Simulation summary

Task: estimate the GGA-PBEsol result for NiRu [P4/mmm].
Answer: volume per atom 12 Å3/atom

Task: estimate the GGA-PBEsol result for WTa2Pt [P4/mmm].
Answer: θD from the mean sound velocity 282.6 K

Task: estimate the SCAN result for delafossite AgInO2 (under 16 GPa pressure).
Answer: volume per atom 13 Å3/atom
Measurements on AgInO2 (R-3m) at ambient pressure find a volume of 14.63 Å³/atom (diffraction).

Q: What does GGA-PBE give for cubic Ca2Ge?
A: The compression modulus is 35 GPa.